Simulation summary

Task: estimate the AM05 result for NbSbBr in P3m1 (under biaxial strain of -1% in the (0001) plane).
Answer: density of states within about 0.2 eV of the Fermi level 0.593 states/eV per atom and mean Fermi velocity 3.930 10⁵ m/s

Task: estimate the WC result for ScInAl₂O₆ in R3 (remark: doubtful: it includes the strain energy of another functional's geometry).
Answer: energy of formation -2.78 eV/atom

Q: What does r2SCAN give for Cd₃MgZn₂O₆ in P31m (-0.5% strain applied along the [112̄0] axis)?
A: The calculated smallest direct gap is 0.759 eV.

Task: estimate the PBEsol result for Fe₂CoPd in P4/mmm.
Answer: lowest optical phonon at the zone centre (negative if imaginary) 121.5 cm⁻¹

Task: estimate the GW (G₀W₀@PBE) result for Cu₂InAlO₄ in P3̄m1.
Answer: calculated band gap 1.80 eV

Q: What does PBE0@PBE give for a 2D sheet of GeP (biaxial strain ε∥ = +1%)?
A: The calculated band gap is 2.92 eV.

Task: estimate the HSE03 result for CsVMo₂O₈ in P3̄m1.
Answer: largest spin moment on one atom 1.701 μB

Task: estimate the PBE result for Zr₂GeSiO₈ in I4̄ (+0.8% strain applied along the [100] axis).
Answer: lattice constant c 10.64 Å, density 5.444 g/cm³, mean distance to the nearest neighbour 1.803 Å, shortest distance from Si to its first shell of neighbours 1.675 Å, longest distance from Si to its first shell of neighbours 1.677 Å and mean transverse strain -0.262 %

Q: What does PBE give for ScBiFe₂O₆ in R3 (at a pressure of 3 GPa)?
A: The volume is 11.6 Å³/atom.

Task: estimate the PBE result for Cd₄AgGaO₆ in P2/m (remark: doubtful).
Answer: density of states within about 0.4 eV of the Fermi level 0.128 states/eV per atom

Task: estimate the vdW-DF-C09 result for α-NbPd₃.
Answer: density of states within about 0.2 eV of the Fermi level 0.488 states/eV per atom and mean Fermi velocity 4.520 10⁵ m/s

Task: estimate the PBE+D3(BJ)+SOC result for BaSi in Cmcm.
Answer: calculated band gap 0.00 eV

Q: What does HSE06@PBE give for Mg3SSe2 in P3m1?
A: The calculated band gap is 3.61 eV.

Task: estimate the PBEsol result for ScGaN₂ in R3̄m.
Answer: calculated band gap 1.39 eV

Task: estimate the PBE+D3(BJ) result for VReS₄ in P6̄m2 (under biaxial strain of +1.5% in the (0001) plane).
Answer: density of states within about 0.2 eV of the Fermi level 0.916 states/eV per atom, energy relative to the unstrained cell 2.818 meV/atom and mean in-plane stress, positive in tension 1.841 GPa

Task: estimate the PBEsol result for Ba₂TiSnO₆ in P4/mmm (under biaxial strain of +0.8% in the (001) plane).
Answer: energy relative to the unstrained cell 1.562 meV/atom and mean in-plane stress, positive in tension 2.572 GPa

Task: estimate the r2SCAN result for MnTe in P6₃/mmc (biaxially strained by +3% in the (112̄0) plane, cell otherwise fixed).
Answer: largest spin moment on one atom 4.091 μB
Measurements on MnTe (P63/mmc) find an ordered moment of 4.62 μB (for Mn, at 2 K, by neutron diffraction, on a single crystal).

Q: What does optB86b-vdW give for rock-salt VN in Fm3̄m (remark: doubtful: it includes the strain energy of another functional's geometry)?
A: The energy of formation is -1.21 eV/atom.
As measured, it has a formation enthalpy of -217.1 kJ/mol (298.15 K).

Q: What does PBE give for La2FeAlO6 in P4/mmm (at 5 GPa)?
A: The lattice constant a is 3.787 Å, the lattice constant c is 7.645 Å, the density is 6.915 g/cm³, the mean distance to the nearest neighbour is 2.046 Å, the shortest distance from Al to its first shell of neighbours is 1.879 Å and the longest distance from Al to its first shell of neighbours is 1.894 Å.

Q: What does revPBE+D3 give for beta-BiI (under biaxial strain of +1.5% in the (001) plane)?
A: The calculated band gap is 0.59 eV.
Experimentally, unstrained BiI (C2/m) has a band gap of 0.09 eV (ARPES).

Task: estimate the r2SCAN result for SnSi₂O₆ in C222.
Answer: mean electron mass 0.62 m_e

Task: estimate the SevenNet-0 (machine-learned potential) result for Mg₂Hg₃S₄Se in R3m.
Answer: shear modulus (Hill average) 13.20 GPa, Young's modulus (Hill average) 36.19 GPa, elastic constant C11 65.71 GPa, elastic constant C12 42.79 GPa, elastic constant C13 31.88 GPa and elastic constant C33 74.63 GPa

Task: estimate the PBE result for AgCuAu2 in P4/mmm (remark: without LO-TO splitting).
Answer: top optical phonon 182 cm-1

Task: estimate the LDA (VWN) result for RhCu2Al3 in Fmm2.
Answer: calculated band gap 0.00 eV

Q: What does PET-OMat-S (machine-learned potential) give for CaLuScTe₂Se₂ in P2/m (remark: without LO-TO splitting)?
A: The top optical phonon is 233 cm-1.

Task: estimate the PBEsol result for TiCrS₂ in P3̄m1.
Answer: density of states within about 0.2 eV of the Fermi level 0.788 states/eV per atom, mean Fermi velocity 2.926 10⁵ m/s, spin polarisation near the Fermi level -10.72 % and largest spin moment on one atom 3.069 μB

Task: estimate the PBE result for GeSi₆C₇ in R3m (+0.5% strain applied along the [112̄0] axis).
Answer: lattice constant c 53.54 Å, density 3.580 g/cm³, mean distance to the nearest neighbour 1.902 Å, shortest distance from C to its first shell of neighbours 1.883 Å, longest distance from C to its first shell of neighbours 2.004 Å and mean transverse strain -0.073 %

Q: What does r2SCAN give for In2PAs in P-4m2?
A: The energy of formation is -0.38 eV/atom.

Q: What does r2SCAN give for Ga₃Al₅As₈ in P3m1 (ordering with P3m1 symmetry, 12% of pairs unlike)?
A: The volume is 22.8 Å³/atom.

Q: What does LDA give for wurtzite MgO (at the lattice parameters of ZnO)?
A: The calculated smallest direct gap is 3.757 eV.
Experimentally, unstrained MgO (Fm-3m) has a band gap of 7.77 eV.

Task: estimate the RPBE result for Ti₂MoCu₃ in P3m1 (at a pressure of 15 GPa).
Answer: calculated band gap 0.00 eV

Task: estimate the PBE result for SnSi₃O₈ in Cmmm (at the lattice parameters of SnGe₃O₈).
Answer: hole mass (harmonic mean over directions) 1.545 m_e